Calculated properties

DFT-PBEsol run on rhombohedral KSc₂BiO₆ (R3, No. 146), at 8 GPa finished: ε(0) = 13.7
DFT-PBEsol run on monoclinic FrCs₂I₃Cl₆ (C2/m, No. 12) finished: ε(0) = 8.8
DFT-PBEsol run on tetragonal CaZnO₂ (P4̄m2, No. 115) finished: ε(0) = 11.2
DFT-PBEsol run on PbSbO2I (Cmcm) finished: ε(0) = 27.5
DFT-PBEsol run on monoclinic BeCuGaSe₃ (Cm, No. 8) (remark: doubtful) finished: ε(0) = 11.4
DFT-PBEsol run on KCdSbBrCl5 (P1) finished: ε(0) = 11.0
DFT-PBEsol run on monoclinic CsRbMg₃SiAs₄ (P2, No. 3), +3% shear strain between [010] and [100] (remark: doubtful) finished: ε(0) = 13.8
DFT-r2SCAN run on rhombohedral Sc₂GaAl₂N₅ (R3m, No. 160) finished: ε(0) = 36.1
DFT-PBEsol run on monoclinic Ba₂LaNbO₆ (C2/m, No. 12), -1% uniaxial strain along [010] finished: ε(0) = 46.3; vs observed: unstrained Ba2LaNbO6 (C2/m): static permittivity 45 (Hakki-Coleman resonator)
DFT-r2SCAN run on Sr6GeO8 (Fm-3m) finished: ε(0) = 14.2
DFT-r2SCAN run on triclinic Cs₂KRbAgAuP₂ (P1, No. 1) (remark: doubtful) finished: ε(0) = 11.6
DFT-PBEsol run on orthorhombic KNaMgZnP₂ (Pmm2, No. 25) (remark: doubtful) finished: ε(0) = 15.5
DFT-r2SCAN run on cubic strontium hexafluorogermanate (Fm3̄m, No. 225), +1.2% biaxial strain in the (111) plane finished: ε(0) = 4.3
DFT-PBEsol run on orthorhombic Be₂Cd₂SeTe₃ (Fmm2, No. 42) finished: ε(0) = 10.8
DFT-r2SCAN run on rhombohedral InGa₆P₇ (R3m, No. 160) finished: ε(0) = 11.7
DFT-PBEsol run on monoclinic ZnCd₂C₃N₆ (C2/m, No. 12), +1% biaxial strain in the (010) plane finished: ε(0) = 15.6
r2SCAN+D4 run on rhombohedral Ba₄As₂HBr (R3̄m, No. 166), +3% biaxial strain in the (0001) plane finished: ε(0) = 15.4
DFT-PBEsol run on BaSrAuO2I (C2/m) finished: ε(0) = 9.0
DFT-r2SCAN run on rhombohedral strontium stannate (R3̄c, No. 167) finished: ε(0) = 20.6; vs observed: SrSnO3 (perovskite, Pnma): static permittivity 18 (ceramic, 293 K, at 1 MHz)
DFT-PBEsol run on rhombohedral Li₂LuO₆I (R3̄, No. 148), at 8 GPa finished: ε(0) = 13.4
DFT-PBEsol run on rhombohedral BiAlO₃ (R3c, No. 161), +1.6% biaxial strain in the (11-20) plane finished: ε(0) = 48.2; vs observed: unstrained BiAlO3 (rhombohedral, R3c): static permittivity 94.2 (ceramic, 298 K)
DFT-PBEsol run on tetragonal AgAl₂AsTe₂ (I4̄m2, No. 119) (remark: doubtful) finished: ε(0) = 11.5
DFT-PBEsol run on monoclinic Sc₃In₃Al₂N₈ (P2/m, No. 10) finished: ε(0) = 48.9
DFT-r2SCAN run on orthorhombic MgZn₄SeTe₄ (Imm2, No. 44), -2.4% uniaxial strain along [001] finished: ε(0) = 9.8